compound, space group, case, experiment, method, remark, result
ordered W0.5Mo0.5S2, P-6m2, "+4.5% biaxial strain in the (0001) plane, other dimensions held", -, r²SCAN+D3(BJ), -, strain energy per atom 62.67 meV/atom; mean in-plane stress σ_∥ (positive = tensile) 11.59 GPa
antifluorite Na2Se, -, -, volume = 26.31 Å³/atom (diffraction), PBEsol+D3(BJ), -, V/N 24.6 A^3/atom
Zr3Sn, P63/mmc, -, -, WC, -, density of states within about 0.2 eV of the Fermi energy 0.864 states/eV per atom
BaZn4Ge2Si, P4/mmm, -, -, SevenNet-l3i5 (machine-learned potential), -, shear modulus (VRH average) 17.56 GPa; E_VRH 47.28 GPa; second-order elastic constant C11 72.91 GPa; second-order elastic constant C12 38.09 GPa; second-order elastic constant C13 42.57 GPa; second-order elastic constant C33 68.56 GPa
rhombohedral LaCuO3, -, +1.2% uniaxial strain along [0001], -, PBEsol+DMFT, -, largest persistent d-electron local moment in the paramagnet 0.110 μ_B; maximum equal-time d-shell moment 0.941 μ_B; quasiparticle mass enhancement 1.316
Cd2PbS2Te, Imm2, -, -, HISS, -, calculated E_gap 1.72 eV
ordered Mg0.5Cd0.5S, R3m, -, -, DFT-r2SCAN, without LO-TO splitting, maximum zone-center phonon frequency (no LO-TO splitting) 340 cm⁻¹
Zr2PbGeS6Se2, Cm, +0.5% biaxial strain in the (100) plane, -, PET-MAD-S 1.6+D3(BJ) (machine-learned potential), -, lowest zone-center optical phonon frequency (negative if imaginary) 31.11 cm⁻¹
Na3WO3F3, R3, -, -, DFT-PBEsol, -, calculated E_gap 4.55 eV
WNbMo4, P-3m1, -, -, PET-OMat-S (machine-learned potential), -, V/N 16.2 A^3/atom
HfZrPt2Se4Te4, C2/m, -, -, HSE12, -, density of states within about 0.4 eV of the Fermi energy 0.121 states/eV per atom
CdAs2, I4122, -, formation enthalpy = -4.2 kcal/mol (298 K), DFT-PBEsol, -, ΔE_f -0.04 eV per atom
B3P2Sb, Imm2, at 6 GPa, -, GLLB-SC, -, calculated E_g (direct) 1.030 eV
Zr4GaSi, I422, -, -, MACE-MPA-0 (machine-learned potential), -, second-order elastic constant C44 76.72 GPa; Poisson's ratio (Voigt–Reuss–Hill average) 0.268; polycrystalline longitudinal sound velocity 5.365 km s⁻¹; aggregate shear-wave velocity V_S 3.020 km s⁻¹; Θ_D (elastic) 369.9 K
ordered Ge0.3Si0.7, R3m, -, -, GFN1-xTB (tight binding), -, electron effective mass m* 0.35 m_e
ordered Cs0.75K0.25H, Pm-3m, -, -, DFT-r2SCAN, -, V/N 30.6 A^3/atom
BaMg2Sb2, P-3m1, -, volume = 31.92 Å³/atom (diffraction), DFT-PBEsol, -, V/N 31.7 A^3/atom
Rb2Mg2AsSb, P4mm, -, -, DFT-PBEsol, doubtful, ε(0) 12.4
TaV5, Cmmm, on the lattice of TaW5, -, DFT (LDA), -, density of states within about 0.2 eV of the Fermi energy 2.006 states/eV per atom
CsRbTe, P4/nmm, -, -, r²SCAN+D3(BJ), doubtful, hole effective mass (harmonic mean over directions) 2.785 m_e
Li2HfCl6, R-3, -3% uniaxial strain along [11-20], -, r²SCAN+rVV10, -, strain energy per atom 3.181 meV/atom; applied uniaxial stress (σ > 0 for tension) -1.570 GPa
Heusler YPd2Sn, -, at 7.5 GPa, -, DFT-PBEsol, -, density of states within about 0.2 eV of the Fermi energy 0.501 states/eV per atom; average Fermi velocity 5.018 10⁵ m/s; directionally averaged bare plasma frequency 4.327 eV; direction-averaged ρλ 14.53 10⁻¹⁶ Ω m²
Cd3Ir2Ag, P4/mmm, -, -, PBEsol+SOC, doubtful: it includes the strain energy of another functional's geometry, ΔE_f 0.21 eV per atom
inverse Heusler Fe2CoGe, -, -, -, DFT-PBEsol, -, density of states within about 0.2 eV of the Fermi energy 0.471 states/eV per atom; average Fermi velocity 3.832 10⁵ m/s; DOS spin polarization near E_F 30.27 %; shear modulus (VRH average) 86.67 GPa; E_VRH 230.6 GPa; second-order elastic constant C11 283.9 GPa
AgGa4AlSe8, P-42m, -, -, HISS+SOC, -, calculated E_g (direct) 2.114 eV
ordered Mg0.6Hg0.4S0.2Se0.8, R3m, -, -, DFT-r2SCAN, -, lowest zone-center optical phonon frequency (negative if imaginary) 17.69 cm⁻¹
Pb2Nb2O7, Cmc21, -, -, HISS, doubtful, electron effective mass m* 1.15 m_e
rock-salt CaTe, Fm-3m, +3% biaxial strain in the (110) plane, unstrained CaTe (Fm-3m): optical gap = 4.1 eV, PBE0, -, calculated E_gap 3.00 eV
AuZn3, P63/mmc, -, -, DFT-PBEsol, -, room-temperature resistivity 5.9 uOhm cm
Mg2AgInSe4, I-42m, -, -, LAK, -, ΔE_f -1.02 eV per atom
ordered YCuSnSe2.5S0.5, P1, -, -, DFT-PBEsol, -, aggregate shear-wave velocity V_S 1.980 km s⁻¹; Θ_D (elastic) 232.3 K
La4Al2O, I4/mmm, on the lattice of La4Ga2O, -, DFT-HSE06, -, density of states within about 0.2 eV of the Fermi energy 0.538 states/eV per atom